Computed values

With MACE-MPA-0 (machine-learned potential), we obtain for Pd2Pt2SiGe3 (space group Pm) a shear modulus (Hill average) of 45.79 GPa, a Young's modulus (Hill average) of 123.6 GPa, a highest zone-centre vibration of the computed cell of 321.9 cm⁻¹ and an energy of mixing from PdPtGe2 and PdPtSi2 in the Pmc21 structure of 10.86 meV/atom.

Calculations on NbWS4 (space group Pm) with r2SCAN meta-GGA yield a density of states within about 0.2 eV of the Fermi level of 0.407 states/eV per atom.

Calculations on PdNiGe2 (space group P2_1/m) with GGA-PBE yield a shortest distance between two atoms of 2.358 Å.

With r2SCAN meta-GGA, we obtain for YLuB4C4 (space group P4/m) a lattice constant a of 5.318 Å and a lattice constant c of 3.519 Å.

With GGA-PBEsol, we obtain for the (001) face of Si (space group C2/m) (11.1 Å film, hydrogen-capped) a calculated smallest direct gap of 1.322 eV. Measurements on bulk Si (diamond structure, Fd-3m) find a smallest direct gap of 3.35 eV (at Gamma point).

Calculations on the (001) face of Ni3Sn2Bi2 (space group C2/m) (10.4 Å film) with DFT-LDA yield a surface energy of 0.81 J/m2.

With PBE+D3(BJ), we obtain for neutral v_S (next to 3 Pt) in TaPt3S2Se6 (space group Pm) (36-atom cell, from the pure elements) (remark: doubtful) a formation energy of 2.10 eV.

Calculations on the (10-10) face of wurtzite BP (space group P6_3mc) (8.3 Å film) with HSEsol yield a calculated smallest direct gap of 2.540 eV. Measurements on BP (F-43m) find a smallest direct gap of 4.25 eV (film, photo- and electroreflectance).

With GGA-PBE, we obtain for the (100) face of Pb2CdAs2 (space group Cmc2_1) (9.0 Å film) a surface energy of 0.37 J/m2.

Calculations on Te_Cl in a sheet of Ge4P2BrCl (1 in 4) with MACE-MPA-0 (machine-learned potential) yield a substitution energy of 0.97 eV.

With RPBE, we obtain for P substituting for C (site 1 of 2) in Si2CGe (space group P3m1) (1 in 8) (remark: doubtful: it includes the strain energy of another functional's geometry) a substitution energy of -0.64 eV.

With GGA-PBE, we obtain for the (001) face of ordered Sn0.5Ge0.5O2 (space group P2/c) (10.1 Å film) a surface energy of 1.36 J/m2.